We ran DFT (r2SCAN) on tetragonal BeCu₂SiS₄ (I-4) and found that its volume is 16.6 Å^3/atom.
When trigonal B₃P₂As (P3m1) is calculated with DFT (LDA), the electron effective mass is 0.31 m_0.
When tetragonal Cu₆MgGe (P4/mmm) is calculated with rMS-RPBEl, the theoretical E_gap is 0.00 eV.
When orthorhombic Pt₄P₂O₉ (Pnma) is calculated with DFT (r2SCAN), the volume is 12.6 Å^3/atom.
We ran DFT (r2SCAN) on Ru4FeGa5 (P4/mmm) and found that its mean density of states in a window of roughly ±0.2 eV centred on EF is 0.684 states/eV per atom and its maximum local spin moment is 2.413 Bohr magnetons.
We ran DFT-PBEsol on rhombohedral RbLaO₂ (R-3m) (remark: without LO-TO splitting) and found that its highest Γ-point phonon frequency is 412 cm-1.
In the lab, Ni3In (P63/mmc) shows a formation enthalpy of -46.93 kJ/mol (298.15 K, experimental value quoted from Schmid). We ran DFT-PBEsol on Ni3In (Pm-3m) (spins ferromagnetic) and found that its formation enthalpy is -0.06 eV atom⁻¹.
When Sr3MoO6 (C2/m) (-2.25% uniaxial strain along [010], other dimensions held) is calculated with GW (G₀W₀@r2SCAN), the theoretical minimum direct band gap is 4.201 eV.
We ran DFT (r2SCAN) on triclinic Sr₃PbCu₂O₆ (P1) (C2 order) (remark: doubtful) and found that its net magnetization is 0.00 μB per atom.
When tetragonal Ti₂CrCoPt₂Al₂ (P-4m2) is calculated with DFT-PBEsol, the net magnetization is 0.11 μB per atom.
We ran DFT (r2SCAN) on cubic Sn₃P₄ (P-43m) and found that its Voigt–Reuss–Hill shear modulus is 32.04 GPa, its Young's modulus E in the Hill approximation is 78.68 GPa, its elastic modulus C11 is 76.73 GPa, its elastic modulus C12 is 33.94 GPa and its elastic modulus C44 is 42.00 GPa.
As measured, Mn3Si (Fm-3m) has a volume of 11.67 Å³/atom (diffraction). When hexagonal Mn₃Si (P6₃/mmc) is calculated with DFT (r2SCAN) (remark: not the ground state; doubtful), the volume is 13.0 Å^3/atom.